{"formula": "cotunnite-type SrH2", "sg": "Pnma", "xc": "GGA-PBEsol", "remark": "without LO-TO splitting", "top zone-centre optical mode [cm-1]": 1059}
{"formula": "tetragonal CdMgRb2As2", "sg": "P-4m2", "xc": "r²SCAN", "electron effective mass m* [m₀]": 0.13}
{"formula": "GaAl3As3Sb", "sg": "Cm", "xc": "GGA-PBEsol", "remark": "doubtful", "mean clamped-ion dielectric constant": 11.18, "directionally averaged long-wavelength refractive index": 3.344}
{"formula": "trigonal TiHfSe2Te2", "sg": "P3m1", "case": "+1% isotropic strain within the (0001) plane", "xc": "DFT-LDA", "volume [Å³ per atom]": 24.3}
{"formula": "Be2Si2AsP3", "sg": "C2", "xc": "SOGGA", "electron effective mass m* [m₀]": 0.32}
{"formula": "tetragonal CuLa2LiO2S2", "sg": "P-4m2", "case": "-1.6% isotropic strain within the (100) plane", "xc": "HISS", "calculated smallest valence-to-conduction band gap at the same k-point [eV]": 3.725}
{"formula": "orthorhombic Zn2Cd2S3Se", "sg": "Pmm2", "xc": "GGA-PBEsol", "harmonic average of the effective mass of holes over crystal directions [m₀]": 0.288, "Voigt–Reuss–Hill shear modulus [GPa]": 23.28, "Young's modulus E in the Hill approximation [GPa]": 62.51, "Poisson's ratio (Voigt–Reuss–Hill average)": 0.343, "polycrystalline longitudinal sound velocity [km/s]": 4.468}
{"formula": "trigonal Bi2SrO6", "sg": "P-31m", "case": "P = 3 GPa", "xc": "HSE", "calculated smallest valence-to-conduction band gap at the same k-point [eV]": 3.005}
{"formula": "tetragonal SbB3As4", "sg": "P-4m2", "xc": "BEEF-vdW", "enthalpy of formation [eV atom⁻¹]": 0.17}
{"formula": "trigonal CdMgSSe", "sg": "P3m1", "case": "-1.5% isotropic strain within the (0001) plane", "xc": "DFT-LDA", "E_strain [meV atom⁻¹]": 3.300, "average in-plane stress (tensile positive) [GPa]": -1.414}
{"formula": "monoclinic PtPdSr2H8", "sg": "C2/m", "xc": "r²SCAN", "ρ [g/cm³]": 5.439, "mean nearest-neighbour (NN) spacing [Å]": 1.808, "a-axis length [Å]": 8.221, "b-axis length [Å]": 4.981, "c [Å]": 8.227, "conventional unit cell angle β [°]": 118.5}
{"formula": "tetragonal Zn3Co", "sg": "I4/mmm", "xc": "GGA-PBEsol", "density of states within about 0.2 eV of the Fermi energy [states/eV per atom]": 0.548, "Fermi-surface average of vF [10⁵ m/s]": 3.757}
{"formula": "trigonal ZnMnBaF6", "sg": "P312", "xc": "r²SCAN", "largest atomic spin magnetic moment [Bohr magnetons]": 4.424}
{"formula": "N", "sg": "P42/mnm", "xc": "HSE06+D3", "remark": "doubtful: two programs disagree under rev-vdW-DF2", "calculated band-gap energy [eV]": 9.08, "observed": "N2 (Pa-3): optical gap 8.5 eV (film, 6 K, VUV absorption)"}
{"formula": "beta-GaN", "case": "-2% isotropic strain within the (110) plane", "xc": "PBEsol+D3(BJ)", "volume [Å³ per atom]": 11.4, "observed": "unstrained GaN (P63mc): volume 11.52 Å³/atom (diffraction)"}
{"formula": "triclinic GaAlIn2Se6", "sg": "P1", "xc": "MACE-MPA-0 (machine-learned potential)", "enthalpy of formation [eV atom⁻¹]": -0.63}
{"formula": "rhombohedral Cd4SSe3", "sg": "R3m", "case": "+1% isotropic strain within the (0001) plane", "xc": "GGA-PBEsol", "lowest Γ-point phonon frequency excluding acoustic modes (imaginary reported as negative) [cm-1]": 28.10}
{"formula": "Ti3Pt2PdIn2Al", "sg": "Amm2", "xc": "DFT-LDA", "remark": "doubtful: the average over energy may be far from the value at the Fermi level itself, and can even change the other way", "density of states within about 0.2 eV of the Fermi energy [states/eV per atom]": 0.702}
{"formula": "orthorhombic Mn2LaGe2N", "sg": "Cmmm", "xc": "HSE03", "calculated band-gap energy [eV]": 0.00}
{"formula": "orthorhombic Sn2CaSe3", "sg": "Immm", "case": "+1.5% shear, axes [001] and [010]", "xc": "DFT-LDA", "E_strain [meV atom⁻¹]": 0.350, "shear stress τ [GPa]": 0.291}
{"formula": "Mn2Pd3Cu", "sg": "P4/mmm", "xc": "BEEF-vdW", "calculated band-gap energy [eV]": 0.00}
{"formula": "triclinic Y2Cl2I3Br", "sg": "P1", "xc": "r²SCAN+D3(BJ)", "enthalpy of formation [eV atom⁻¹]": -2.24}
{"formula": "tetragonal RhSc4Mg3", "sg": "P4/mmm", "xc": "SevenNet-l3i5 (machine-learned potential)", "Voigt–Reuss–Hill shear modulus [GPa]": 11.59, "Young's modulus E in the Hill approximation [GPa]": 32.27, "c11 [GPa]": 74.72, "c12 [GPa]": 44.59, "c13 [GPa]": 45.93, "c33 [GPa]": 47.31}
{"formula": "CuAgCdSnS2Se2", "sg": "P1", "xc": "GGA-PBEsol", "Voigt–Reuss–Hill shear modulus [GPa]": 18.71, "Young's modulus E in the Hill approximation [GPa]": 51.04, "maximum zone-centre vibrational frequency of the computational cell [cm-1]": 318.8, "ΔH_mix relative to Ag2CdSnS2Se2 (C2) and Cu2CdSnS2Se2 (C2) [meV atom⁻¹]": -2.428, "Poisson's ratio (Voigt–Reuss–Hill average)": 0.364, "polycrystalline longitudinal sound velocity [km/s]": 4.006}